When gamma-Ni₂SiO₄ (temperature: 300, mass of: Si, mass: 72.6) is calculated with Boltzmann equation in r²SCAN+U, with Si's mass set to 72.6 (remark: without scattering by spins), the lattice thermal conductivity along b at 300 K by the Boltzmann equation in r2SCAN+U, with one element's mass changed is 29.74 W/(m K) and the lattice thermal conductivity along c at 300 K by the Boltzmann equation in r2SCAN+U, with one element's mass changed is 29.74 W/(m K).
We ran HSE06 on La2O2Se (space group P-3m1) and found that its calculated least direct gap is 3.62 eV and its calculated band gap with spin-orbit coupling is 3.24 eV.
We ran r²SCAN+rVV10 on nickel boride (Ni₂B) (space group I4/mcm) and found that its density is 8.38 g/cm³, its energy above competing phases is -25 meV/atom, its cohesive energy is 5.65 eV/atom and its states at Fermi level is 0.57 per eV per atom. In the lab, Ni2B (I4/mcm) shows a density of 7.9 g/cm³ (298 K).
We ran r2SCAN on Cu₂GeS₃ (space group Imm2) and found that its bulk modulus is 82 GPa.
We ran r²SCAN+rVV10 on Bi4Te5S (space group Cm) and found that its lattice thermal conductivity along a at 300 K by the Boltzmann equation in r2SCAN is 0.48 W/(m K), its lattice thermal conductivity along b at 300 K by the Boltzmann equation in r2SCAN is 1.41 W/(m K), its lattice thermal conductivity along c at 300 K by the Boltzmann equation in r2SCAN is 1.34 W/(m K), its free path beyond which half of the heat is carried at 300 K by the Boltzmann equation in r2SCAN is 28.5 nm, its mean lattice thermal conductivity with one isotope of each element at 300 K by the Boltzmann equation in r2SCAN is 1.07 W/(m K) and its share of the heat-carrying phonons' scattering that is by four-phonon collisions at 300 K by the Boltzmann equation in r2SCAN is 9.3 %.
We ran r2SCAN on cadmium tin tantalum oxide (CdSn₃Ta₂O₉) (space group Cm) and found that its net moment is 0.0 μB/atom.
We ran r2SCAN on Be₂Sn₂As₃P (space group C2) and found that its shear modulus is 49 GPa and its Young's modulus is 119 GPa.
We ran r²SCAN+D4 on gallium sulfide (GaS) (space group R3̄m) (remark: without LO-TO splitting) and found that its top optical phonon is 366 cm-1. Experimentally, GaS (3R rhombohedral R-3m) has a highest zone-centre phonon of 362 cm⁻¹ (film, Raman).